First-principles data

## gamma-GaSe, neutral selenium interstitial, 64-atom simulation cell, +2% equibiaxial strain parallel to (0001)
HSE06@PBE results
calculated largest energy gap near the Fermi level: 0.838 eV
calculated energy gap between occupied and unoccupied states: 0.838 eV
measured: undoped GaSe (R3m): band gap 2.0 eV

## ordered RbAuI1.5Cl1.5 [P1, triclinic]
PBEsol+D3(BJ) results
remark: doubtful: it includes the strain energy of another functional's geometry
alloy formation enthalpy from the C2/m parent compounds RbAuI3 and RbAuCl3: 3.634 meV atom⁻¹

## Ga2Se2S [P1, triclinic]
PET-MAD-S 1.6+D3(BJ) (machine-learned potential) results
heat of formation: -0.76 eV atom⁻¹

## ordered Ge1.5Si1.5N4 [R3, rhombohedral], aluminum on the germanium site, 1 of 6 replaced
LDA results
remark: doubtful
cell spin magnetic moment: 1 μ_B

## NiCu4 [R-3m, rhombohedral], (10-11) surface, thickness t = 8.6 Å
PBEsol results
density of electronic states g(E) within roughly 0.2 eV on either side of the Fermi level: 0.545 states/eV per atom

## L10 CoPt [P4/mmm], (101) surface, 6.5 Å film
PBE results
magnetic moment per atom: 1.19 μ_B/atom

## ordered Sb2S1.5Te1.5 [P1, triclinic]
PBE+D3(BJ) results
volume: 27.9 Å^3/atom

## In2PSb [P3m1], (11-20) surface, 6.7 Å film
PBE results
calculated min. direct gap: 1.099 eV

## MgIn5 [P-62m], (10-10) surface, 20.2 Å film
AM05 results
calculated VBM–CBM gap: 0.00 eV

## Si2CGe [P3m1, trigonal]
PBEsol results
cell parameter a: 3.422 Å
lattice constant c: 5.962 Å

## NbWS2Se2 [P-6m2, hexagonal], bromine on the selenium site, with 25% bromine
PBE+D3(BJ) results
density of electronic states g(E) within roughly 0.4 eV on either side of the Fermi level: 0.233 states/eV per atom

## ordered Cd0.6Hg0.4S0.6Se0.4 [R3m, rhombohedral]
PET-MAD-S 1.6 (machine-learned potential) results
volume: 27.0 Å^3/atom

## BaLaAlO4 [I4mm, tetragonal], neutral vacancy on the oxygen sublattice (site 1 of 3), 35-site supercell, all Δμ = 0 relative to the elemental phases
MACE-MPA-0+D3(BJ) (machine-learned potential) results
ΔEf: 6.00 eV

## LiC [Immm, orthorhombic], gallium on the carbon site, 1 of 16 replaced
revPBE results
cell spin magnetic moment: 1 μ_B
maximum atom-resolved spin moment: 0.426 μ_B

## AgTaS3 [Cmcm, orthorhombic], zirconium on the tantalum site, 1 of 6 replaced
SevenNet-l3i5 (machine-learned potential) results
substitution energy E_sub: -1.16 eV

## Zn3SSe2 [P63mc], (10-10) surface, 10.3 Å film
PET-OMAD-S (machine-learned potential) results
surface energy σ: 0.36 J m⁻²